Calculated properties

With HSE06@PBE, we obtain for CdZnSSe (11-20) (R3m) (10.0 Å film) a calculated Eg^dir of 2.492 eV. As measured, Cd0.5Zn0.5S0.5Se0.5 (wurtzite, P63mc) has a band gap of 2.43 eV (film, 300 K, optical transmission).
With PBE0@PBE, we obtain for a (110) film of SrCa2F6 (about 10 Å thick ({111} on the underlying cubic axes), with Br for the outermost F) an ionization potential of 8.83 eV.
Calculations on a 2D slab of In6Se5S (Cm) (2 layers) with PBE+D3(BJ) (remark: doubtful) yield an EA of 4.52 eV.
With PBEsol, we obtain for TaWCN (Pmm2) a cell parameter a of 2.847 angstrom, a b of 2.921 angstrom and a cell parameter along the c axis of 5.051 angstrom.
With r²SCAN, we obtain for the neutral point defect Si_Hf in HfSiC2 (R3m) (28-atom cell, from the pure elements) a formation energy E_f of 0.35 eV.
With PBE, we obtain for a 2D slab of Fe4S2TeSe (remark: doubtful: the cell and its end members may not have kept one structure) a ΔE_mix vs. isostructural 2D Fe2SSe and 2D Fe2STe of -1.120 meV atom⁻¹.
With LDA, we obtain for the neutral point defect Va_C in Ti3CN2 (P21/m) (24-atom cell) a mean radial shift ⟨Δr⟩ of the defect's first neighbours (negative if inward) of 0.074 angstrom and a maximum displacement of a host atom from its unrelaxed position of 0.082 angstrom.
With PET-OMat-S (machine-learned potential), we obtain for body-centered tetragonal indium (101) (8.3 Å film) a γ_surf of 0.23 J/m^2. In the lab, In (I4/mmm) shows a mean surface energy of 0.63 J/m² (generally measured just below the melting point).
Calculations on the (010) surface of TaWMo (Cmmm) (13.5 Å film) with PBE yield a near-Fermi-level density of states (DOS, window half-width ≈ 0.2 eV) of 0.653 states/eV per atom.
With PBEsol, we obtain for Ni3Pt5GeSi7 (Pm) (remark: doubtful: it includes the strain energy of another functional's geometry) a ΔEf of -0.63 eV per atom.
With LDA, we obtain for Na4Ag4Se2TeS (I4mm) a mean atomic volume of 20.6 Å^3/atom.
With PBEsol, we obtain for a 2D slab of Y2C2IBr (remark: doubtful: it includes the strain energy of another functional's geometry) a ΔEf of -1.12 eV per atom.
With r²SCAN, we obtain for GaAlAsSb (P3m1) a conduction-band effective mass of 0.17 mₑ.
Calculations on scandium zirconium aluminum nitride (ScZr4AlN2) (P-6m2) with PBEsol yield a theoretical density of 5.698 g cm⁻³, an average nearest-neighbour interatomic distance of 2.462 angstrom, a cell parameter a of 3.236 angstrom, a cell parameter along the c axis of 14.94 angstrom and an average distance d_avg from Zr to the 3 nearest atoms of 2.251 angstrom.
With LDA, we obtain for a sheet of α-PbO (P4/nmm) (3 layers) an EA of 2.83 eV.
Calculations on V substituting for Ta in TaNb3 (Fm-3m) (1 in 8) with PBE yield a substitution energy E_sub of 0.22 eV.
Calculations on the (11-20) surface of Ca2F3Cl (R3m) (7.8 Å film) with HSE06@PBE yield a calculated Eg^dir of 6.505 eV.
Calculations on the (100) surface of PdF4 (I41md) (13.2 Å film) with PBEsol (remark: doubtful: the gap is so narrow that the bands may be crossed or inverted) yield a calculated Eg^dir of 0.058 eV.
With PBE, we obtain for InGa5P5As (P3m1) a ΔEf of -0.37 eV per atom.
Calculations on the neutral point defect Se_Te (site 4 of 5) in Sb6SeTe8 (Cm) (30-atom cell) with r2SCAN+D3(BJ) yield a mean radial shift ⟨Δr⟩ of the defect's first neighbours (negative if inward) of -0.038 angstrom and a maximum displacement of a host atom from its unrelaxed position of 0.062 angstrom.
With PBE, we obtain for KMo2AgC2 (P-6m2) a cell parameter a of 3.159 angstrom and a cell parameter along the c axis of 10.99 angstrom.
With r2SCAN+rVV10, we obtain for the neutral point defect Sb_Te (site 2 of 4) in BiSb3Se2Te4 (Cm) (30-atom cell, from the pure elements) (remark: doubtful: it includes the strain energy of another functional's geometry) a formation energy E_f of 0.95 eV.
Calculations on Na3PN2O6 (010) (Imm2) (15.7 Å film) with PBEsol yield a γ_surf of 0.19 J/m^2.
With PBEsol, we obtain for the (110) surface of CuInTe2 (I-42d) (4.5 Å film) an ionization potential of 4.88 eV.
Calculations on the point defect Zn_Al (6-fold site) in Ga2Al2SiO8 (Cm) (1 in 4) with MACE-MPA-0 (machine-learned potential) yield a substitution energy E_sub of 5.53 eV.
With r²SCAN, we obtain for the (100) surface plane of magnesium zinc oxide (Mg3Zn2O5) (C2/m) (17.3 Å film) an ionization potential of 5.02 eV.
With PBEsol, we obtain for HfZr3N4 (Pm-3m) a cell parameter a of 4.539 angstrom.
With PBEsol, we obtain for tantalum niobium carbide (TaNbC2) (P4/mmm) a mean atomic volume of 11.0 Å^3/atom.
With PBEsol, we obtain for the point defect Se_Cl in sylvite (potassium chloride) (1 in 16) a cell parameter a of 6.247 angstrom, a mean dopant–neighbour distance over the 6 closest atoms of 3.211 angstrom and a ΔV/V (per-atom volumes) of 1.464 %.
With LDA, we obtain for the (010) surface of TlGaAlP3 (Imm2) (4.0 Å film) (remark: doubtful: it includes the strain energy of another functional's geometry) a γ_surf of 0.72 J/m^2.
Calculations on In4Ga2P3Sb2As (Cm) with MACE-MPA-0 (machine-learned potential) yield an arithmetic mean of the Voigt and Reuss shear moduli of 24.40 GPa, a modulus of elasticity (Hill average) of 63.73 GPa, a max. Γ phonon freq. (computed cell) of 319.5 1/cm, an excess enthalpy over a mechanical mixture of Cm In4Ga2P3Sb3 and Cm In4Ga2P3As3 of 7.546 meV atom⁻¹, a Voigt-Reuss-Hill Poisson ratio ν_VRH of 0.306 and a HV (empirical estimate) of 3.685 GPa.
With PBEsol, we obtain for the (010) surface plane of hafnium titanium nitride (HfTi2N3) (C2/c) (4.6 Å film) an average nearest-neighbour interatomic distance of 2.082 angstrom, a film thickness measured between the outermost atomic centers of 2.980 angstrom and a separation of the closest pair of atoms of 2.006 angstrom.